(10-10)-oriented Cu5Al surface in P-62m, No. 189, 3.8 Å thick layer | DFT (PBEsol) | surface energy: 1.90 J/m2
PdCuSn in I4/mmm, No. 139 | DFT (PBEsol) | calculated band gap: 0.00 eV
Al5NAs4 in Cm, No. 8 | r2SCAN+D4 | calculated band gap: 1.02 eV
PtSe2 in R-3m, sheet, 3 layers | optB88-vdW | calculated band gap: 0.42 eV [experiment: PtSe2 (1T trilayer, P-3m1): band gap 0.0 eV (few layers, film, 3 layers, 20 K, scanning tunneling spectroscopy)]
SnW2MoS8 in Pmm2, No. 25, antimony replacing tungsten (SbW) (site 1 of 2), 1 out of 4 | TM | density of states within about 0.4 eV of the Fermi level: 0.300 states/eV per atom
BaNiO3 (barium nickelate) in P6_3mc, No. 186, sodium replacing nickel (NaNi), 1 out of 6 | DFT (PBEsol) | calculated widest gap near the Fermi level: 0.999 eV | calculated gap between filled and empty levels: 0.000 eV
SnSe5 in C2/m | MACE-MPA-0+D3(BJ) (machine-learned potential) | volume: 25.1 Å³/atom
Ba3Pd3Cu, (001) film, about 15 Å thick (on the ordered crystal's own axes) | MS0 | density of states within about 0.2 eV of the Fermi level: 0.307 states/eV per atom
fluorite-type PtSn2 in Fm-3m, Ti substituting for Sn, 1 in 16 | r2SCAN meta-GGA | lattice constant a: 6.452 Å | mean distance from the doped site to its 4 nearest neighbours: 2.670 Å | change in volume per atom: -1.511 %
Mo4Rh8CoNi3 in Cm, No. 8 | r2SCAN meta-GGA | magnetic moment: 0.11 μB/atom
Pb4SnSSe4 in R3m, No. 160, arsenic replacing sulfur (AsS), 1 out of 4 | HSE06 hybrid DFT (remark: doubtful) | substitution energy: 1.43 eV
LaGa2Ge2 in P-3m1 | r2SCAN meta-GGA | density of states within about 0.2 eV of the Fermi level: 0.353 states/eV per atom
D019 WIr3, copper replacing tungsten (CuW), 1 out of 6 | r2SCAN meta-GGA | lattice constant a: 5.488 Å | lattice constant c: 4.398 Å | mean distance from the doped site to its 12 nearest neighbours: 2.741 Å | change in volume per atom: -0.737 %
Li2TlCl3, (010) film, about 8 Å thick (on the ordered crystal's own axes), with In for the outermost Tl | HSE06 hybrid DFT | calculated band gap: 4.11 eV
(11-20)-oriented ScMoO2 surface in R-3m, No. 166, 4.5 Å thick layer | r2SCAN+rVV10 (remark: doubtful: a missing or small moment may come from starting with too little spin, or none) | calculated band gap: 0.00 eV
BaPtZn in P6_3/mmc, No. 194 | optB88-vdW (remark: doubtful: it includes the strain energy of another functional's geometry) | formation energy: -0.79 eV/atom
CsYCdBr6 in P312, neutral Cs interstitial, 27-atom cell | r2SCAN meta-GGA | net spin moment of the cell: 1 μB | largest spin moment on one atom: 0.451 μB
Fe2CoPt2Ni in P4mm, No. 99 | HSE06 hybrid DFT | density of states within about 0.2 eV of the Fermi level: 0.359 states/eV per atom | spin polarisation near the Fermi level: -42.26 % | largest spin moment on one atom: 3.509 μB
FeIr5 in Cm, No. 8 | DFT-LDA | magnetic moment: 0.45 μB/atom
Sc2ZrAlSi in P4/mmm, No. 123 | DFT-LDA | density of states within about 0.4 eV of the Fermi level: 0.576 states/eV per atom
BaTl2MoWO8 in R3m, No. 160 | HSE06 hybrid DFT | volume: 18.7 Å³/atom
ScOBr (scandium oxybromide), neutral vacant bromine site (VBr) in a sheet, cell size N_atoms = 24 | r2SCAN meta-GGA | calculated widest gap near the Fermi level: 2.813 eV | calculated gap between filled and empty levels: 0.781 eV
monoclinic WO3 in P21/c, Se substituting for W (site 2 of 2), 1 in 8 | r2SCAN meta-GGA | lattice constant a: 7.251 Å | lattice constant b: 7.317 Å | lattice constant c: 10.42 Å | mean distance from the doped site to its 6 nearest neighbours: 1.888 Å | change in volume per atom: -5.353 %
Ta3TiV6Cu2 in R3m, No. 160 | r2SCAN+SOC (remark: doubtful: it includes the strain energy of another functional's geometry) | energy of mixing from Ti2V3Cu and Ta2V3Cu in the R-3m structure: 3.170 meV/atom